When CaCO3 (R-3c) is measured, the surface energy is 0.23 J/m² (experimental). When the aragonite CaCO3 (001) surface [#62] is calculated with r²SCAN, the surface energy is 0.65 J/m2.
When calciborite (CaB2O4) [#56] is calculated with r²SCAN, the net moment is 0.00 μB/atom.
When ordered Na1.5Li0.5Mo3Se4 [#2] is calculated with r²SCAN, the density is 5.86 g/cm³, the energy above competing phases is 15 meV/atom and the cohesive energy is 4.13 eV/atom.
We ran r2SCAN+rVV10 on LiHg10MoSe4S8 [#1] and found that its shear modulus is 10 GPa and its Young's modulus is 29 GPa.
When an interstitial H atom in ordered In0.5Al0.5SiSe2S [#5] is calculated with the study of a defect (r2SCAN+rVV10, against HSE06's band edges), the defect's formation energy in mid-gap, under the growth that favours it is 1.34 eV.
When Ti8Re2Os7Si2 [#139] (element: Si) is calculated with r²SCAN, the surface energy of the lowest termination of the easiest face is 2.32 J/m², the work function of the lowest termination of the easiest face is 3.04 eV and the share of Si in the easiest face as seen from above is 41 %.
Measurements on SrNiO2 (Cmcm) find a volume of 14.34 Å³/atom (diffraction). We ran r²SCAN on SrNiO2 [#19] and found that its volume is 14.3 Å³/atom.
When the Ta2MnCo3 (20-25) surface [#166] is calculated with r²SCAN, the surface energy is 2.82 J/m2.
When SnMoO4 [#198] is calculated with r²SCAN, the energy of formation is -1.89 eV/atom.
When Mo5As4 [#87] is calculated with r²SCAN, the energy of formation is -0.32 eV/atom.
We ran r²SCAN on Sc16Ge11Bi [P-4] and found that its density is 5.00 g/cm³, its energy above competing phases is 22 meV/atom, its cohesive energy is 4.81 eV/atom and its states at Fermi level is 0.55 per eV per atom.
When Hf3GeSi5 [Cmcm] is calculated with r²SCAN, the shear modulus is 98 GPa and the Young's modulus is 236 GPa.
When GaSb5 [#160] (no spin) is calculated with r2SCAN+rVV10, the density is 6.13 g/cm³, the cohesive energy is 2.83 eV/atom and the states at Fermi level is 0.31 per eV per atom.
We ran r²SCAN on RbTa22Nb4S4 [#123] and found that its net moment is 0.00 μB/atom.
We ran r²SCAN on NbRh3Pd2 [#12] (no spin) and found that its energy of formation is -0.37 eV/atom.
We ran r²SCAN on the TmZrGa4 (001) surface [#119] (remark: on the Tm side of (001), next to Ga and Tm) and found that its barrier to splitting adsorbed N2 in r2SCAN is 0.49 eV and its energy of N2's fragments side by side in r2SCAN is -2.40 eV.
We ran r²SCAN on PdAu17Al36 [#123] and found that its volume is 18.1 Å³/atom.
When FeNi3 (Pm-3m) is measured, the volume is 11.14 Å³/atom (diffraction). When L12 FeNi3 [Pm-3m] is calculated with r²SCAN, the volume is 10.8 Å³/atom.
When Zr2TeI2 [#190] is calculated with rev-vdW-DF2, the barrier to sliding is 0.26 meV/Å² and the barrier to sliding, at the harder gap if there are two is 0.26 meV/Å².
When BaAgZrSbO6 [#129] is calculated with r²SCAN, the density is 6.80 g/cm³, the energy above competing phases is 44 meV/atom and the cohesive energy is 5.39 eV/atom.
We ran r²SCAN on Gd16Si7O36(AsO4) [#1] and found that its energy above competing phases is 28 meV/atom.
When Mg3Ti4N4 [#164] is calculated with r²SCAN, the net moment is 0.00 μB/atom.
We ran r2SCAN+rVV10 on the PaOI3 (20-1) surface [#12] and found that its surface energy is 0.11 J/m2.
When GaSiTe [R-3m] is calculated with r2SCAN+rVV10, the energy of formation is -0.25 eV/atom.
We ran r2SCAN+rVV10 on Li6Mg5Ni14Cu4Bi16 [#166] and found that its net moment is 0.00 μB/atom.
When SrMgSi2S6 [I4/mcm] is calculated with HSE06, the theoretical band gap is 3.92 eV.
When WSi2P4 [#194] is calculated with r²SCAN, the theoretical band gap is 0.89 eV.
We ran r²SCAN on the Be2(BO3)F (0001) surface [#167] and found that its surface energy is 0.70 J/m2.
When Ti4Co4SnSb3H [Cm] is calculated with r²SCAN, the volume is 15.7 Å³/atom.
We ran r²SCAN on ZrFe4P2 [#136] and found that its net moment is 1.34 μB/atom.
We ran r2SCAN+rVV10 on LaIrSe3 [Pnma] and found that its theoretical band gap is 0.72 eV.
We ran r²SCAN on NaAg2MgZnGa3S8 [P2] and found that its density is 3.77 g/cm³, its energy above competing phases is 41 meV/atom and its cohesive energy is 3.53 eV/atom.